Computed values

Compound, Symmetry, System, Functional, Remark, Enthalpy of formation [eV atom⁻¹], observed
Nb2Cr3Co, R-3m, -, DFT-LDA, doubtful: it includes the strain energy of another functional's geometry, -0.07, -
ZrHfCrSe, Amm2, "superlattice, 1/1 stacking", BEEF-vdW, doubtful: it includes the strain energy of another functional's geometry, -0.27, -
AlB2-type magnesium diboride, -, -, GGA-PBEsol, -, -0.14, "formation enthalpy -55.66 kJ/mol, or -0.1923 eV/atom (calorimetry)"
BaSrAg4Pd2, Amm2, "superlattice, 1/1 stacking", PET-OMAD-S (machine-learned potential), -, -0.25, -
Nb2NiRu, P4/mmm, 1 + 1 superlattice, SCAN, doubtful: it includes the strain energy of another functional's geometry, -0.22, -
V3Al, Pm-3n, -, GGA-PBEsol, -, -0.13, -
chalcopyrite MgSiAs2, I-42d, -, HSE, -, -0.41, -
Cr2CoB2, Immm, -, r²SCAN, -, -0.24, -
HfCu, P4/nmm, -, r²SCAN, -, -0.15, -
TiFe2Ga, P4/mmm, -, DFT-LDA, doubtful: it includes the strain energy of another functional's geometry, -0.33, -
Sc4Os3Ru3Co2, R-3m, 1 + 1 superlattice, optB88-vdW, doubtful: it includes the strain energy of another functional's geometry, -0.42, -
Cu4InSb, F-43m, -, MACE-MPA-0 (machine-learned potential), -, 0.05, -
Pb3SeSI2, Cm, "superlattice, 1/1 stacking", r²SCAN, -, -0.77, -
Sc4RuCo, I422, -, OFR2, doubtful: it includes the strain energy of another functional's geometry, -0.33, -
Rb2Pt3Se2S2, Fmm2, "superlattice, 1/1 stacking", MS2, doubtful: it includes the strain energy of another functional's geometry, -0.67, -
AuZn2, Fm-3m, -, r²SCAN, -, -0.16, -
B2 MgLi, Pm-3m, -, TM, doubtful: it includes the strain energy of another functional's geometry, -0.06, -
Sr2MgH6, P-3m1, -, PET-OMat-S (machine-learned potential), -, -0.46, -
NaCaCl3, R3c, -, HSE, -, -2.30, -
Sr2Ni2Cu2SiGe, P3m1, 2 + 2 superlattice, PET-OMat-S (machine-learned potential), -, -0.36, -
Cr5Ge, Cmmm, -, TPSS, doubtful: it includes the strain energy of another functional's geometry, -0.04, -
Y6PdPtZn4, Pmmm, "superlattice, 1/1 stacking", GGA-PBEsol, -, -0.60, -
Hf4Os2Al3In3, P-3m1, "superlattice, 2/2 stacking", r²SCAN, -, -0.32, -
zeta′-Au5Sn, -, -, OFR2, doubtful: it includes the strain energy of another functional's geometry, -0.03, "formation enthalpy -34.8 kJ/mol (ζ′, hcp)"